DFT results

Compound  Symmetry  System  Theory  Remark  Computed band gap [eV]  expt.
hexagonal Ge₂Sb₂Te₅  -  -  GW (G₀W₀@PBE)  -  0.50  optical gap = 0.5 eV (hexagonal)
bulk Janus 3R-MoSSe  -  -  optB88-vdW  -  0.84  MoSSe (P3m1): optical gap = 1.68 eV (film, 1 layer, photoluminescence)
PdAuSn₂  No. 164  -  PW91  -  0.00  -
In₄Te₂SeS  No. 156  -  HSE06@PBE  -  0.28  -
RbAlPBr  Cc  +1% biaxial strain in the (100) plane  PBE+D3(BJ)  -  2.04  -
AgInS₂  No. 166  -  DFT-r2SCAN  -  0.38  AgInS2 (phase not stated): band gap = 1.9 eV (300 K, thermal gap)
BiSbSTe₂  No. 160  -  GW (G₀W₀@PBE)  -  0.71  -
Y₂Sc₃N₅  No. 12  biaxial ε∥ = +1%, (100) plane  DFT-PBE  doubtful: the gap is so narrow that the bands may be crossed or inverted  0.04  -
wurtzite BeSe  -  -  DFT-HSE06  -  4.11  BeSe (F-43m): band gap = 4.0 eV
LiPdSn2  Fm-3m  -  DFT (LDA)  -  0.00  -
PdTaNbSe₆  -  2D form, biaxially strained in plane by +2.4%  DFT (LDA)  -  0.00  -
MgS  No. 216  -  DFT-HSE06  -  4.51  -